{"formula": "Ca16Sn15O46(CO2)", "sg": "No. 2", "xc": "r2SCANh", "formation energy [eV per atom]": -2.41}
{"formula": "CaGaAlSe4", "sg": "No. 125", "case": "(100) facet", "xc": "r2SCAN+rVV10", "surface energy [J m-2]": 0.35}
{"formula": "hexagonal perovskite Ba3ScIr2O9", "xc": "r²SCAN", "density ρ [g/cm^3]": 7.93, "energy relative to competing phases [meV/atom]": -2, "cohesive energy of the solid [eV per atom]": 5.71, "DOS at the Fermi level [per eV per atom]": 0.33}
{"formula": "CsDyW2O8", "sg": "No. 15", "xc": "r2SCAN+rVV10", "density ρ [g/cm^3]": 8.10, "energy relative to competing phases [meV/atom]": -20}
{"formula": "PdAu2", "sg": "C2/m", "xc": "RPBE", "O adsorption energy (RPBE) [eV]": 2.13, "RPBE E_ad(CO) [eV]": -1.17, "RPBE adsorption energy of O relative to that of CO [eV]": 3.303}
{"formula": "Bi3B5O12", "sg": "No. 62", "case": "Si_B", "xc": "the study of a defect in HSE06 (with r2SCAN+rVV10's lattice and size correction)", "defect acceptor ionization energy E_A − E_V calculated with HSE06 [eV]": 4.34, "deepest defect transition level measured from the nearer of the VBM and CBM (HSE06) [eV]": 0.76, "HSE06 silicon donor ionization energy [eV]": 0.76}
{"formula": "Li2NiO2", "sg": "No. 164", "xc": "r2SCANh", "formation energy [eV per atom]": -1.79}
{"formula": "wurtzstannite Cu2ZnGeS4", "case": "(010) facet", "xc": "r2SCAN+rVV10", "valence band maximum below the vacuum level [eV]": 5.07}
{"formula": "Bi2Ge2Se5", "sg": "No. 164", "xc": "vdW-DF-cx", "formation energy [eV per atom]": -0.32}
{"formula": "Ti3MoRh", "sg": "Cmcm", "xc": "r²SCAN", "remark": "the magnetic order is undecided", "maximum on-site magnetic moment [μ_B]": 0.36, "saturation magnetization [T]": 0.00, "abs(P(E_F)) [%]": 0.00, "min(E_non-FM) − E_FM [meV per magnetic atom]": -4}
{"formula": "Al5O3N3", "sg": "Pmm2", "xc": "r²SCAN", "shear modulus of elasticity [GPa]": 71, "Young's modulus [GPa]": 180}
{"formula": "brownmillerite Ba2In2O5", "xc": "r2SCAN+rVV10", "calculated energy gap [eV]": 1.34, "observed": "optical gap = 2.94 eV (at an unstated temperature, by diffuse reflectance spectroscopy, on a polycrystal)"}